First-principles data

formula; symmetry; case; method; calculated band-gap energy [eV]; lab value
A15 V3Ge; -; -1.5% uniaxial strain along [001], other dimensions held; HSE12s; 0.00; unstrained V3Ge (Pm-3n): band gap 0 eV (a metal, no gap)
tetragonal calcium magnesium antimonide CaMgSb; I4/mmm; -; TM; 0.00; -